DFT results

formula  symmetry  system  functional  remark  result  measured
ReMoW2S8  -  sheet  GGA-PBE  -  DOS within ~0.4 eV of EF 0.265 states/eV per atom  -
GeSi₂C₂Sn(010) surface  Cm, monoclinic  film thickness 6.9 Å  PET-OMAD-S (machine-learned potential)  -  surface energy 1.38 J/m^2  -
B1 lead monotelluride(001) surface  -  film thickness 16.1 Å  GGA-PBEsol  -  conduction band minimum below the vacuum level 3.83 eV  PbTe (Fm-3m): electron affinity 4.6 eV (photoemission)
RuRh₂CoAl₄  P4mm, tetragonal  -  GGA-PBEsol  -  lattice parameter a 2.945 Å; lattice parameter c 11.71 Å; ρ 7.744 g cm⁻³; mean nearest-neighbour (NN) spacing 2.527 Å; average distance between Co and its 8 nearest neighbours 2.498 Å  -
MgCdZn₂Te₄(010) surface  Cm, monoclinic  film thickness 11.0 Å  LDA  -  VBM depth below vacuum 5.53 eV  -
AuCuO₄F₂  C2, monoclinic  two-dimensional (2D) nanosheet, 2-layer-thick film  PBE+D3(BJ)  -  cleavage energy 0.27 J/m^2  -
InAl4P3As2  Cm  neutral Al-on-As antisite (site 1 of 2), 30-atom cell  SCAN  doubtful: the moment doesn't fit the electron count, so bands are partly filled on this k-mesh  calculated E_gap (HOMO-LUMO) 0.000 eV  -
anhydrite (anhydrous calcium sulfate)  -  neutral O monovacancy (site 1 of 2), vs. pure elements, 48 atoms/cell  r2SCAN+rVV10  -  formation energy E_f 3.33 eV  -
AlBN₂(11-20) surface  R3m, rhombohedral  film thickness 7.1 Å  HSE06@PBE  -  VBM depth below vacuum 5.75 eV  -
O3-NaScO₂  -  -  GGA-PBEsol  -  average volume per atom 11.6 A^3/atom  volume 11.77 Å³/atom (diffraction)
InGaAl2Sb4  Cm  (010) surface, 8.8 Å film  GGA-PBEsol  -  conduction band minimum below the vacuum level 4.09 eV  -
SiO₂ (silicon(IV) oxide)  C2, monoclinic  N on the O site (site 4 of 5), site fraction 1/16  GGA-PBE  -  net magnetic moment of the simulation cell (spin only) 1 μ_B  -
Sn₃CGe₂  P3m1, trigonal  -  GGA-PBEsol  -  DOS within ~0.4 eV of EF 0.159 states/eV per atom  -
Li3LaPSb  P3m1  (11-20) surface, 8.9 Å film  GGA-PBE  -  mean nearest-neighbour (NN) spacing 2.628 Å; vertical distance between the film's topmost and bottommost nuclei 7.176 Å; minimum atomic pair distance r_min 2.473 Å  -
WO₂ (tungsten(IV) oxide)  P2₁/c, monoclinic  -  GGA-PBE  -  DOS within ~0.4 eV of EF 0.238 states/eV per atom  -
PbTiSb2  R3m  neutral Ti-on-Pb antisite, 28-atom cell  GGA-PBE  -  mean outward NN displacement Δr around the defect -0.387 Å; maximum displacement of a host atom from its unrelaxed position 0.407 Å  -